Computed values

| compound | symmetry | system | functional | remark | result | lab value |
|---|---|---|---|---|---|---|
| Cu2SiSe3 | P21/c | -0.75% biaxial strain in the (001) plane | M11 | doubtful: the k-points may have missed a band edge, or a crossing of bands | computed energy gap 6.49 eV | - |
| RbHg4Bi3 | P4/mmm, No. 123 | - | r2SCAN meta-GGA | - | formation energy -0.08 eV per atom | - |
| Sc2Te2Se | Immm, No. 71 | - | MACE-MPA-0 (machine-learned potential) | - | lowest optical-branch frequency at the BZ center (negative for an imaginary mode) 59.09 cm^-1 | - |
| CeCu2Si2 | I4/mmm | at 4 GPa | GGA-PBEsol | - | volume 15.3 A^3/atom | CeCu2Si2 (I4/mmm) at ambient pressure: volume = 16.59 Å³/atom (198 K, diffraction) |